First-principles data

SrTiO₃ crystallized in a perovskite lattice, (111) film clamped to the lattice of SrIrO3, space group Cc, pseudocubic axes a ≤ b ≤ c / PBEsol (remark: not checked against measurements; its symmetry isn't settled) / lattice constant a 3.906 Å / lattice constant b 3.910 Å / lattice constant c 3.910 Å / volume per formula unit 59.69 Å³ / mean bond angle at the anions that join octahedra 170.7 degrees / largest deviation of a cell angle from 90° 0.6 degrees
polar o-phase of ZrO₂ (Pca2₁), (111) film, +1% epitaxial strain / LDA (remark: not checked against measurements) / lattice constant a 5.237 Å / lattice constant b 5.035 Å / lattice constant c 5.046 Å
wurtzite GaN with As on 2.08% of the anion sites, stress-free, Ga48N47As cell / r2SCAN (remark: not checked against measurements) / lattice constant a 3.200 Å / lattice constant c 5.214 Å
w-AlN:B with B at 16.7% of cation sites, located in every other (0001) cation plane, Al₄₀B₈N₄₈ supercell, zero stress / PBEsol (remark: not checked against measurements) / lattice constant a 3.048 Å / lattice constant c 4.839 Å
sphalerite-type Al₀.₈₃Sc₀.₁₇N with Y occupying 12.5% of the cation sublattice, stress-free, Al₃₄Sc₈Y₆N₄₈ SQS supercell, one configuration / PBEsol (remark: not checked against measurements) / lattice constant a 4.559 Å
wz-Al₀.₇₅Sc₀.₂₅N with Hf and compensating vacancies on 6.25% and 2.08% of the cation lattice sites, respectively, (0001) film, in-plane biaxial strain +2%, a single quasi-random Al₃₂Sc₁₂Hf₃N₄₈ configuration / r²SCAN+rVV10 (remark: not checked against measurements) / lattice constant a 3.339 Å / lattice constant c 4.802 Å
rutile TiO₂ supercell (8 formula units) with 1 Sc substituting for Ti and 1 Cl for O, lowest-energy configuration found, relaxed to zero stress, space group Cm, parent rutile axes with a ≤ b / PBEsol (remark: not checked against measurements) / lattice constant a 4.716 Å / lattice constant b 4.723 Å / lattice constant c 3.008 Å / volume per formula unit 33.41 Å³ / largest deviation of a cell angle from 90° 4.0 degrees
rutile TiO2, (111) film at -3% biaxial strain, space group Cm, the ideal rutile cell's axes a ≤ b / PBEsol (remark: not checked against measurements) / lattice constant a 4.499 Å / lattice constant b 4.499 Å / lattice constant c 2.954 Å / volume per formula unit 29.85 Å³ / largest deviation of a cell angle from 90° 2.1 degrees
Ruddlesden-Popper phase Sr₃Ti₂O₇ with 2 Pb substituted for Sr in a cell of 2 formula units, lowest arrangement found, stress-free, space group P-1, the ideal Ruddlesden-Popper cell's axes a ≤ b / LDA (remark: not checked against measurements) / lattice constant a 3.848 Å / lattice constant b 3.872 Å / lattice constant c 20.245 Å / volume per formula unit 150.73 Å³ / mean bond angle at the anions that join octahedra 172.1 degrees / largest deviation of a cell angle from 90° 1.9 degrees
polar orthorhombic (Pca21) ZrO2 with Ti on 12.5% of the cation sites, (111) film at 0% biaxial strain, one quasi-random Zr28Ti4O64 cell / LDA (remark: not checked against measurements) / lattice constant a 5.190 Å / lattice constant b 4.966 Å / lattice constant c 4.996 Å
Pca2₁ Hf₀.₅Zr₀.₅O₂ with 6.25% Y on cation sites, compensated by vacancies on 1.56% of O sites, (001) film, in-plane biaxial strain -1%, a single quasi-random Hf₁₅Zr₁₅Y₂O₆₃ configuration / PBEsol (remark: not checked against measurements) / lattice constant a 5.201 Å / lattice constant b 4.999 Å / lattice constant c 5.119 Å
Al₀.₆₇Sc₀.₃₃N (wurtzite), B content 8.33% of cation sites, stress-free, Al₂₈Sc₁₆B₄N₄₈ SQS supercell, one configuration / HSE06 (remark: not checked against measurements) / lattice constant a 3.246 Å / lattice constant c 4.923 Å
polar orthorhombic (Pca21) ZrO2 with La on 12.5% of the cation sites and compensating vacancies on 3.12% of the O sites, (001) film at +2% biaxial strain, one quasi-random Zr28La4O62 cell / PBEsol (remark: not checked against measurements; the polar phase is strongly distorted) / lattice constant a 5.362 Å / lattice constant b 5.230 Å / lattice constant c 5.120 Å
Sr₃Ti₂O₇:K,Ta (RP structure, 2 K_Sr and 2 Ta_Ti per 2 f.u.), lowest arrangement found, stress-free, space group C2, the ideal Ruddlesden-Popper cell's axes a ≤ b / PBEsol (remark: not checked against measurements) / lattice constant a 3.910 Å / lattice constant b 3.911 Å / lattice constant c 20.954 Å / volume per formula unit 160.21 Å³ / mean bond angle at the anions that join octahedra 166.4 degrees
sphalerite-type Ga₀.₇₅Sc₀.₂₅N with Al occupying 25% of the cation sublattice, stress-free, Ga₂₄Sc₁₂Al₁₂N₄₈ SQS supercell, one configuration / PBEsol / lattice constant a 4.554 Å
BaTiO₃ crystallized in a perovskite lattice, (111)-oriented film under -2% biaxial strain, space group R3m, pseudocubic setting with a ≤ b ≤ c / PBEsol (remark: not checked against measurements) / lattice constant a 3.950 Å / lattice constant b 3.950 Å / lattice constant c 3.950 Å / volume per formula unit 61.61 Å³ / mean bond angle at the anions that join octahedra 173.7 degrees / largest deviation of a cell angle from 90° 1.2 degrees
K₂Mg₅Sn₃ (I4/mmm) / r2SCAN / lattice constant a 4.975 Å / lattice constant c 23.325 Å
YZnAl (P6₃/mmc) / r2SCAN / lattice constant a 4.438 Å / lattice constant c 7.271 Å
Ruddlesden-Popper phase Sr₄Ti₃O₁₀ with 4 Ca substituted for Sr in a cell of 2 formula units, lowest arrangement found, stress-free, space group Aea2, the ideal Ruddlesden-Popper cell's axes a ≤ b / LDA (remark: not checked against measurements; the Ruddlesden-Popper cell can't hold tilts that may lower it) / lattice constant a 3.847 Å / lattice constant b 3.847 Å / lattice constant c 26.734 Å / volume per formula unit 197.80 Å³ / mean bond angle at the anions that join octahedra 166.8 degrees / largest deviation of a cell angle from 90° 0.4 degrees
layered hexagonal ZnO, held flat, fully relaxed cell / r²SCAN+rVV10 / lattice constant a 3.412 Å / lattice constant c 4.447 Å
anatase TiO₂:Zn,Ta (2 Zn and 4 Ta at Ti sites, 12-formula-unit cell), most stable of the configurations tested, unstressed P-1 structure, axes as in ideal anatase with a ≤ b / LDA (remark: not checked against measurements) / lattice constant a 3.773 Å / lattice constant b 3.774 Å / lattice constant c 9.887 Å / volume per formula unit 35.20 Å³ / largest deviation of a cell angle from 90° 0.2 degrees
rock salt Al0.67Sc0.33N with compensating vacancies on 4.17% of the cation sites and compensating vacancies on 4.17% of the N sites, stress-free, Al₃₀Sc₁₆N₄₆ SQS supercell, one configuration / r²SCAN+rVV10 / lattice constant a 4.225 Å
LiNi2P2 (I4/mmm) / r2SCAN / lattice constant a 3.736 Å / lattice constant c 9.133 Å; vs lab value: a = 3.764, c = 9.202 Å (diffraction)
wurtzite Al0.83Sc0.17N with Lu on 12.5% of the cation sites, stress-free, one quasi-random Al34Sc8Lu6N48 cell / LDA (remark: not checked against measurements) / lattice constant a 3.246 Å / lattice constant c 4.966 Å
Pca2₁ HfO₂ with 12.5% La on cation sites, compensated by vacancies on 3.12% of O sites, (111) film, in-plane biaxial strain 0%, a single quasi-random Hf₂₈La₄O₆₂ configuration / r2SCAN (remark: not checked against measurements) / lattice constant a 5.278 Å / lattice constant b 5.107 Å / lattice constant c 5.167 Å
C15 Al₂Y / RPBE / lattice constant a 7.9362 Å; vs lab value: a = 7.86 Å (MgCu2 type (C15))
rock salt Ga0.75Sc0.25N with Lu on 16.7% of the cation sites, stress-free, one quasi-random Ga28Sc12Lu8N48 cell / r2SCAN (remark: not checked against measurements) / lattice constant a 4.409 Å
layered hexagonal (held flat) Al0.67Sc0.33N with B on 8.33% of the cation sites, clamped to the wurtzite phase's (0001) plane at -3% biaxial strain, one quasi-random Al28Sc16B4N48 cell / LDA (remark: not checked against measurements) / lattice constant a 3.132 Å / lattice constant c 4.706 Å
C40 tantalum digermanide / r2SCAN / lattice constant a 4.970 Å / lattice constant c 6.744 Å; vs lab value: a = 4.95, c = 6.74 Å (hexagonal)
180° polarization domain wall on (11-20) in wurtzite-structure Al₀.₅₈₃Mg₀.₂₀₈Hf₀.₂₀₈N, armchair domain wall, single random-alloy snapshot (240 sites) / r²SCAN+rVV10 / lattice constant a (of a single domain) 3.275 Å / lattice constant c (of a single domain) 5.019 Å
GaN (wurtzite), In content 8.33% of cation sites, stress-free, Ga₄₄In₄N₄₈ SQS supercell, one configuration / r²SCAN+rVV10 (remark: not checked against measurements) / lattice constant a 3.207 Å / lattice constant c 5.217 Å
ferroelectric orthorhombic (Pca2_1) HfO₂ with 6.25% uncompensated oxygen vacancies (per O site), Hf₃₂O₆₀ supercell, zero stress / r2SCAN (remark: not checked against measurements) / lattice constant a 5.248 Å / lattice constant b 5.023 Å / lattice constant c 5.021 Å